TPSS predicts that BAl3As4 [R3m] has a calculated Eg^dir of 0.447 eV.

PBE0 gives Al2GaP2As [#156] (+2% equibiaxial strain in (0001)) a calculated Eg^dir of 2.715 eV.

DFT-HSE06 predicts that TiNiSi [F-43m] (+2.4% uniaxial strain along [001], other dimensions held) has a calculated Eg^dir of 1.707 eV.

DFT-HSE06 gives perovskite potassium magnesium fluoride (+2.4% equibiaxial strain in (001)) a calculated Eg^dir of 9.544 eV.

PBE0@PBE gives rocksalt strontium sulfide (+1.2% equibiaxial strain in (001)) a calculated Eg^dir of 4.725 eV. Experiment gives unstrained SrS (NaCl type, Fm-3m) a smallest direct gap of 4.83 eV (single crystal, 2 K, direct gap at X point).

GW (G0W0@PBE) predicts that rocksalt sodium chloride [#225] (at 2 GPa) has a calculated Eg^dir of 8.331 eV. As measured, NaCl (cubic, Fm-3m) at ambient pressure has a band gap of 8.8 eV.

DFT-PBEsol gives ordered Cd0.5Zn0.5Se [#115] (at 4 GPa) a calculated Eg^dir of 0.884 eV. In the lab, Cd0.5Zn0.5Se (alloy, F-43m) at ambient pressure shows a band gap of 2.1 eV (experimental value quoted from Adachi's 2009 compilation).

GW (G0W0@PBE) predicts that boron nitride [#216] (-2% equibiaxial strain in (110)) has a calculated Eg^dir of 10.88 eV. Measurements on BN (hexagonal layered, P63/mmc) find a smallest direct gap of 6.36 eV (film, 300 K, photocurrent excitation spectroscopy).